1. LiFeP2O7 (lithium iron(III) pyrophosphate) [P2_1], (001) in-plane biaxial strain of +3%, no out-of-plane cell relaxation: GGA-PBEsol maximum local spin moment 4.064 Bohr magnetons, energy difference ΔE with respect to the unstrained lattice 8.514 meV per atom, average in-plane stress (σ_xx + σ_yy)/2 (tensile > 0) 4.145 GPa; vs observed: unstrained LiFeP2O7 (P21): ordered moment 4.6 μB (for Fe, at 1.5 K)
2. CrGeTe3 (chromium germanium telluride), sheet, under an in-plane biaxial strain of +1.2%: r²SCAN maximum local spin moment 2.984 Bohr magnetons
3. Cs2Ni2Cl3I3 [Cm], -0.5% uniaxial deformation along [001]: GGA-PBE maximum local spin moment 1.363 Bohr magnetons, energy difference ΔE with respect to the unstrained lattice 0.104 meV per atom, tension-positive uniaxial stress -0.153 GPa
4. Gd2O2Se (gadolinium oxyselenide) [P-3m1], under uniaxial strain of +1.5% in the [0001] direction, other dimensions fixed: PBE+U maximum local spin moment 6.843 Bohr magnetons
5. CoNi3O4 [P2/m]: GGA-PBEsol maximum local spin moment 2.293 Bohr magnetons
6. Pb2HfRuO6 [P4/mmm], external pressure of 5 GPa: GGA-PBE (remark: doubtful) maximum local spin moment 1.083 Bohr magnetons
7. KFeVF6 [Imma]: r²SCAN maximum local spin moment 3.760 Bohr magnetons
8. Pb2MnO3F [P4/nmm]: r²SCAN maximum local spin moment 3.750 Bohr magnetons
9. LiFeAsO4 [Pnma], on the lattice of LiFePO4: GGA-PBEsol maximum local spin moment 3.316 Bohr magnetons
10. Co3Al2VO8 [R-3m]: r²SCAN maximum local spin moment 1.350 Bohr magnetons
11. SbFeO3 [R3c], +2.25% shear strain between [11-20] and [0001]: GGA-PBEsol maximum local spin moment 3.441 Bohr magnetons, energy difference ΔE with respect to the unstrained lattice 0.296 meV per atom, stress in shear 0.357 GPa
12. Be2MnV2O6 [Pnnm]: r²SCAN maximum local spin moment 4.440 Bohr magnetons